DFT results

[SevenNet-0+D3(BJ) (machine-learned potential)] Li₆LaYBi₄ in P2/m, monoclinic (remark: without LO-TO splitting): ω_max(Γ) = 337 1/cm
[GGA-PBEsol] Li₂CdSb in Fm3̄m, cubic (remark: without LO-TO splitting): ω_max(Γ) = 293 1/cm
[GGA-PBEsol] LiRuN in P6₃mc, hexagonal, biaxially strained by +0.8% in the (0001) plane (remark: without LO-TO splitting): ω_max(Γ) = 640 1/cm
[PET-OMat-S+D3(BJ) (machine-learned potential)] rhombohedral Bi2Se3 in R-3m (remark: without LO-TO splitting): ω_max(Γ) = 177 1/cm [measured: highest zone-centre phonon 173 cm⁻¹ (Raman)]
[RPBE] Al₂Nb in P6/mmm, hexagonal, in the Al₂Mo lattice (remark: without LO-TO splitting): ω_max(Γ) = 407 1/cm
[PBE+D3(BJ)] CuBi₂ in I4/mmm, tetragonal, in the CuIn₂ lattice (remark: without LO-TO splitting): ω_max(Γ) = 160 1/cm
[PBE+D3(BJ)] B2NP in Cmm2 (remark: without LO-TO splitting): ω_max(Γ) = 1241 1/cm
[LAK] TaNiSi in F4̄3m, cubic (remark: without LO-TO splitting): ω_max(Γ) = 295 1/cm
[DFT-LDA] wurtzite SiGe in P6₃mc, hexagonal, biaxially strained by +3.6% in the (0001) plane (remark: without LO-TO splitting): ω_max(Γ) = 394 1/cm [measured: Si0.5Ge0.5 (diamond-type random alloy, Fd-3m): highest zone-centre phonon 490 cm⁻¹ (film, 300 K, Raman scattering)]
[PBE+D3(BJ)] Sc2SeTe2 in R3m (remark: without LO-TO splitting): ω_max(Γ) = 263 1/cm
[PET-OMat-S (machine-learned potential)] rutile SnO₂, biaxially strained by +3% in the (001) plane (remark: without LO-TO splitting): ω_max(Γ) = 655 1/cm [measured: unstrained SnO2 (rutile, P42/mnm): highest zone-centre phonon 779.5 cm⁻¹ (powder, 80 K, Raman spectroscopy)]
[PET-OMat-S (machine-learned potential)] NiAs-type MnSb in P6₃/mmc, hexagonal (remark: without LO-TO splitting): ω_max(Γ) = 227 1/cm
[DFT-LDA] YAlO₃ in Imma, orthorhombic (remark: without LO-TO splitting): ω_max(Γ) = 776 1/cm
[MACE-MPA-0 (machine-learned potential)] Hg₄SSeTe₂ in P2/m, monoclinic (remark: without LO-TO splitting): ω_max(Γ) = 134 1/cm
[PET-MAD-S 1.6 (machine-learned potential)] Cd₂SSe in P4̄m2, tetragonal (remark: without LO-TO splitting): ω_max(Γ) = 249 1/cm
[SevenNet-0 (machine-learned potential)] Ge2Sb2S2Te3 in Cm (remark: without LO-TO splitting): ω_max(Γ) = 257 1/cm